Calculated properties

According to PBEsol, ordered Mg₀.₈₇₅Zn₀.₁₂₅Se [Cmmm] has an incompressibility of 67 GPa. At the PET-OMat-S (machine-learned potential) level, zinc-blende ZnS [F-43m] shows an incompressibility of 69 GPa. In the lab, it shows a bulk modulus of 77.1 GPa (cubic). According to MACE-MPA-0 (machine-learned potential), YAlO3 [R32] has an incompressibility of 174 GPa. In experiments on YAlO3 (Pnma), the bulk modulus is 204 GPa (room-temperature measured value quoted from Poirier). According to PET-OMat-S (machine-learned potential), FeCo₃B₄ [Pm] has an incompressibility of 286 GPa. According to LDA, InAlSe3 [R32] has an incompressibility of 75 GPa. At the GFN1-xTB (tight binding) level, ordered Sn₀.₁Si₀.₉ [Imm2] shows an incompressibility of 83 GPa. At the PET-OMat-S (machine-learned potential) level, LaZn₂AlAs [P4/nmm] shows an incompressibility of 67 GPa. According to PET-OMAD-S (machine-learned potential), ordered Ga₀.₅Al₀.₅Sb [Ima2] has an incompressibility of 48 GPa. According to GFN1-xTB (tight binding), AgCuBr2 [R-3m] has an incompressibility of 62 GPa. At the PBEsol level, LaGa3 [Pm-3m] shows an incompressibility of 68 GPa. According to PET-MAD-S 1.6+D3(BJ) (machine-learned potential), 6H-germanium carbide (P63mc (form 1) before relaxation) has an incompressibility of 184 GPa. According to SevenNet-l3i5 (machine-learned potential), Al2InGaO6 [P-3m1] has an incompressibility of 191 GPa. At the PET-OMat-S (machine-learned potential) level, ordered Si₀.₅Sn₀.₅ [Fm-3m] shows an incompressibility of 48 GPa. According to GFN1-xTB (tight binding), CdZnGa4O8 [F-43m] has an incompressibility of 87 GPa. At the PET-OMAD-S (machine-learned potential) level, Na₃PSe₃ [P2₁3] shows an incompressibility of 20 GPa. According to PBEsol, cubic lead zirconate [Pm-3m] has an incompressibility of 170 GPa. In experiments on PbZrO3 (orthorhombic perovskite, Pbam), the bulk modulus is 154 GPa. According to MACE-MPA-0 (machine-learned potential), ordered Ge₀.₅Sn₀.₅Se₂ [Imma] has an incompressibility of 33 GPa. According to PBEsol, pyrochlore lutetium hafnate has an incompressibility of 182 GPa. At the PET-MAD-S 1.6 (machine-learned potential) level, nickel disilicide (NiSi₂) [Fm-3m] shows an incompressibility of 167 GPa. At the MACE-MPA-0 (machine-learned potential) level, Mg₂TiGeO₆ [R3] shows an incompressibility of 158 GPa. At the PET-MAD-S 1.6+D3(BJ) (machine-learned potential) level, Ga2AlSb3 [I-4m2] shows an incompressibility of 52 GPa. At the SevenNet-0 (machine-learned potential) level, TaSiC₂ [P3m1] (ordered P3m1 structure with 38% unlike-atom pairs) shows an incompressibility of 204 GPa. At the MACE-MPA-0 (machine-learned potential) level, ScGaAl₂O₆ [R3] shows an incompressibility of 194 GPa. According to SevenNet-l3i5 (machine-learned potential), Ba2AlTaO6 [P4/mmm] has an incompressibility of 150 GPa.